Computed values

crystal, space group, system, observed, method, V/N [Å^3/atom]
Lu2OSeF2, R-3m, -, -, DFT-PBEsol, 15
FeSi, Pm-3m, at 9 GPa, -, AM05, 10
ScInSe2, Amm2, -, -, DFT (r2SCAN), 23
hexagonal MoNi3, P63/mmc, -, MoNi3 (Pmmn): volume = 11.90 Å³/atom (diffraction), SevenNet-0 (machine-learned potential), 12